First-principles data

Compound, Symmetry, System, measured, Functional, Remark, Result
Cu2ZnGeSe2Te2, "Fmm2, #42", -, -, optB86b-vdW, -, calculated electronic band gap 0.00 eV
wurtz-stannite AgCd2GaSe4, "Pmn21, #31", -, -, MACE-MPA-0 (machine-learned potential), -, volume 28.1 A^3/atom
W2Mo2Si7Ge, "I4mm, #107", at a pressure of 1.5 GPa, -, optPBE-vdW, -, electronic DOS in a window of about ±0.4 eV centered on the Fermi energy 0.151 states/eV per atom
KGaSe2, "C2/c, #15", "+2.4% equibiaxial strain in (001), other strain components zero", -, DFT-HSE06, -, calculated smallest valence-to-conduction band gap at the same k-point 3.399 eV
MgV2O6, "Amm2, #38", -, MgV2O6 (C2/m): volume 11.28 Å³/atom (diffraction), HISS, -, volume 14.7 A^3/atom
LaNi3Ag2, Cmmm, -, -, DFT-HSE06, -, calculated electronic band gap 0.00 eV
TiHfO4, "I41/a, #88", at the lattice parameters of TiGeO4, -, DFT-r2SCAN, without LO-TO splitting, highest optical phonon frequency at Γ 878 cm^-1
Ga7P2AsSb4, "R3m, #160", -, -, DFT-PBEsol, -, "minimum optical phonon frequency ω_min at the Γ point (imaginary modes negative) 29.06 cm^-1; κl,avg (300 K) 14.64 W/m-K; in-plane (⊥ c) lattice thermal conductivity at 300 K 15.81 W/m-K; lattice thermal conductivity (κxx + κyy + κzz)/3 at 300 K with one isotope per element 14.89 W/m-K"
wurtzite BP, -, -, "BP (zincblende, F-43m): band gap 2.1 eV (300 K)", WC, -, calculated electronic band gap 1.01 eV
Sr2Pd3Ge, "R-3m, #166", -, -, vdW-DF-cx, -, formation energy -0.76 eV atom⁻¹
In2Al2As3Sb, "R3m, #160", -, -, SG4, -, formation energy -0.15 eV atom⁻¹
MgPd2Zn, "Cmmm, #65", -, -, TM, -, volume 14.5 A^3/atom